In experiments on LaRhAs (I41md), a = 4.187, c = 14.95 Å (diffraction). According to r2SCAN, LaRhAs (space group I4₁md, #109) has a lattice constant a of 4.201 Å, a lattice constant c of 14.97 Å, a density of 7.962 g/cm³, a mean distance to the nearest neighbour of 2.705 Å and a mean distance from La to its 12 nearest neighbours of 3.235 Å. At the rev-vdW-DF2 level, a sheet of MgSiS3 (two layers, parallel, S over Si) shows a lattice constant a of 3.449 Å, a mean distance to the nearest neighbour of 2.375 Å, a height between the outermost atoms of 15.04 Å and a spacing of the two layers' centres of 9.015 Å. According to rev-vdW-DF2, a two-dimensional structure of PbBr₂ (two layers, turned 180°, Br over Pb) has an ionization energy of 7.11 eV. At the HSE06 level, a two-dimensional structure of BiSbTe₃ shows a theoretical band gap of 1.21 eV. According to PBEsol, ordered PdNiSe₀.₅S₀.₅Te (space group P3m1, #156) (1 + 1 superlattice) has a density of states within about 0.4 eV of the Fermi level of 0.600 states/eV per atom. At the SCAN level, A15 Nb₃Au (remark: doubtful: it includes the strain energy of another functional's geometry) shows a formation energy of -0.25 eV per atom. At the PBE level, Al₃Ga₃Sb₂As₄ (space group Pm, #6) (1 + 1 superlattice) shows a formation energy of -0.30 eV per atom. According to GLLB-SC, a two-dimensional structure of CdBr₂ (two layers, turned 180°, Br over Br) has a theoretical band gap of 5.33 eV. At the PBEsol level, Y2MnNiCo2 (space group Pmna) (2 + 2 superlattice) shows a mean distance from Ni to its 6 nearest neighbours of 2.503 Å. At the r2SCAN level, BiTeF (space group P6₃mc, #186) shows a lattice constant a of 4.172 Å, a lattice constant c of 11.12 Å, a density of 7.041 g/cm³, a mean distance to the nearest neighbour of 2.699 Å and a mean distance from Bi to its 3 nearest neighbours of 2.548 Å. According to MACE-MPA-0 (machine-learned potential), ordered NiS₀.₅Se₀.₅ (space group P6̄m2, #187) has a formation energy of -0.24 eV per atom. At the PBEsol level, Hg2Zn2Se2TeS (space group P3m1) (2 + 2 superlattice) shows a volume of 25.9 Å³ per atom.